RaSrBr4 (R-3m, #166), neutral Br vacancy defect (v_Br) (10-fold site), 24-atom cell by DFT (PBEsol) (remark: doubtful: the moment doesn't fit the electron count, so bands are partly filled on this k-mesh) → calculated widest gap near the Fermi level 3.582 eV, calculated gap between filled and empty levels 0.000 eV
rhombohedral BiAlO3, Al-site Te (Te_Al), 1 in 8 by DFT (PBEsol) (remark: doubtful) → calculated widest gap near the Fermi level 0.913 eV
Sr2ScNbO6 (C2/m, #12) by HSEsol → calculated widest gap near the Fermi level 4.558 eV, calculated gap between filled and empty levels 4.558 eV
PdCuGaO4 (Imma, #74) by B3PW91 → calculated widest gap near the Fermi level 1.140 eV, calculated gap between filled and empty levels 1.140 eV
M-type GdTaO4, Gd-site Eu (Eu_Gd), 1 in 4 by HSE06 hybrid DFT (remark: doubtful) → calculated widest gap near the Fermi level 3.598 eV
InGaPAs (Pmm2, #25), P-site S (S_P) (next to 2 Ga and 2 In), 1 in 8 by r2SCAN meta-GGA → calculated widest gap near the Fermi level 0.622 eV, calculated gap between filled and empty levels 0.000 eV
BaGa2Se2Te2 (Cccm), neutral Te vacancy, 42-atom cell by DFT (PBEsol) → calculated widest gap near the Fermi level 0.972 eV, calculated gap between filled and empty levels 0.972 eV
Cs2Mn3Te4 (Ibam, #72), Te-site As (As_Te), 1 in 16 by HSE06 hybrid DFT (remark: not the ground state) → calculated widest gap near the Fermi level 1.139 eV, net spin moment of the cell 59 μB, largest spin moment on one atom 4.516 μB
delafossite YCuO2 (R-3m, #166), Cu-site Cd (Cd_Cu), 1 in 7 by HSE06 hybrid DFT → calculated widest gap near the Fermi level 1.702 eV, calculated gap between filled and empty levels 0.646 eV, net spin moment of the cell 1 μB, largest spin moment on one atom 0.218 μB [measured: undoped YCuO2 (phase not stated): optical gap 3.5 eV]
CsAgPbF6 (P312, #149) by DD-r²SCANH (remark: doubtful) → calculated widest gap near the Fermi level 6.228 eV
SiO2 (P1), Au substituting for Si (site 2 of 4), 1 in 8 by HSE06 hybrid DFT → calculated widest gap near the Fermi level 2.793 eV, calculated gap between filled and empty levels 2.393 eV, net spin moment of the cell 1 μB, largest spin moment on one atom 0.578 μB [measured: undoped SiO2 (quartz, P3121): band gap 9.0 eV (approximate)]
palmierite-type Sr3V2O8 by DSH → calculated widest gap near the Fermi level 7.274 eV, calculated gap between filled and empty levels 7.274 eV [measured: optical gap 3.85 eV (rhombohedral, fundamental absorption boundary, optical absorption)]
1T-TiS2, Ti-site La (La_Ti), 1 in 9 by HSE06+D3(BJ) → calculated widest gap near the Fermi level 0.680 eV, calculated gap between filled and empty levels 0.000 eV [measured: undoped TiS2 (1T, P-3m1): band gap 0.17 eV]
Sr3SbBr3 (Pm-3m, #221), Sb-site Sn (Sn_Sb), 1 in 4 by B1WC → calculated widest gap near the Fermi level 1.657 eV, calculated gap between filled and empty levels 0.000 eV
chalcopyrite MgSiAs2 (I-42d, #122), Mg-site Sc (Sc_Mg), 1 in 16 by SCAN+rVV10 (remark: doubtful: the moment doesn't fit the electron count, so bands are partly filled on this k-mesh) → calculated widest gap near the Fermi level 1.436 eV, calculated gap between filled and empty levels 0.000 eV [measured: undoped MgSiAs2 (I-42d): band gap 1.83 eV]
Hg3Zn5S7Se (P3m1, #156) by HSE06 hybrid DFT → calculated widest gap near the Fermi level 1.367 eV, calculated gap between filled and empty levels 1.367 eV
tetradymite-type Sb2SeTe2, Sb-site Al (Al_Sb), 25% Al by HISS+SOC → calculated widest gap near the Fermi level 0.532 eV, calculated gap between filled and empty levels 0.532 eV [measured: undoped Sb2SeTe2 (R-3m): band gap 0.34 eV (296 K, optical transmission)]
Cd2HgS3 (P63mc, #186), Cd-site Sb (Sb_Cd) (site 2 of 2), 1 in 12 by r²SCAN+rVV10 (remark: doubtful) → calculated widest gap near the Fermi level 0.780 eV
InGa4As2Sb3 (F222, #22), Ga-site Zn (Zn_Ga) (site 2 of 2), 1 in 12 by HSE06 hybrid DFT → calculated widest gap near the Fermi level 0.385 eV, calculated gap between filled and empty levels 0.000 eV
In5GaP3As3 (Cm), neutral As vacancy (site 2 of 3), 36-atom cell by r2SCAN meta-GGA → calculated widest gap near the Fermi level 0.802 eV, calculated gap between filled and empty levels 0.000 eV
Mg2STe (I-42d), neutral S interstitial, 32-atom cell by r2SCAN meta-GGA → calculated widest gap near the Fermi level 2.512 eV, calculated gap between filled and empty levels 2.512 eV
Ga2Al4N3P3 (Cm, #8) by DD-RSH-CAM → calculated widest gap near the Fermi level 1.170 eV, calculated gap between filled and empty levels 1.170 eV
TaSe2H (R3m, #160), neutral Ta vacancy defect (v_Ta), 28-atom cell by M08-SO (remark: doubtful: the moment doesn't fit the electron count, so bands are partly filled on this k-mesh) → calculated widest gap near the Fermi level 1.074 eV, calculated gap between filled and empty levels 0.000 eV, net spin moment of the cell 0.750 μB, largest spin moment on one atom 0.503 μB
c-Zr3N4 (I-43d), Ni substituting for Zr, 1 in 12 by HSE06 hybrid DFT → calculated widest gap near the Fermi level 0.330 eV, calculated gap between filled and empty levels 0.000 eV [measured: undoped Zr3N4 (cubic (c-Zr3N4), I-43d): band gap 1.6 eV]